First-principles data

With DFT (PBEsol), we obtain for Mg3CdTe4 (P-43m) a theoretical bandgap of 1.62 eV. When Mg3CdTe4 (alloy, F-43m) is measured, the band gap is 2.8 eV (film).
With Stillinger-Weber (force field), we obtain for a free-standing 2D crystal of tungsten disulfide (both in-plane lattice constants changed by +0.5%) an energy relative to the unstrained structure of 0.685 meV per atom and a mean normal membrane stress (tension positive) of 0.766 N/m.
Calculations on InAlP2 (P-4m2) (+1% uniaxial strain along [001]) with DFT (PBEsol) yield a V/N of 22.8 Å³ per atom.
With DFT (PBE), we obtain for monoclinic Al4 As1 P2 Sb1 (Cm, monoclinic) (in the unit cell of Ga₄P₂AsSb) (remark: doubtful) a conduction-band effective mass of 0.34 mₑ.
Calculations on tetragonal Ba2 O6 Ti1 Zr1 (P4mm, tetragonal) with GW (G0W0@PBEsol) yield a theoretical direct band gap of 4.060 eV.
Calculations on trigonal Pt1 S8 Sn3 (P3̄m1, trigonal) with rVV10 yield a theoretical bandgap of 0.57 eV.
With PW91, we obtain for AuCu2Bi3 (P-3m1) a V/N of 23.5 Å³ per atom.
With DFT (PBEsol), we obtain for cubic lead hafnate (Pm3̄m, cubic) (in the unit cell of PbTiO₃) a conduction-band effective mass of 0.24 mₑ.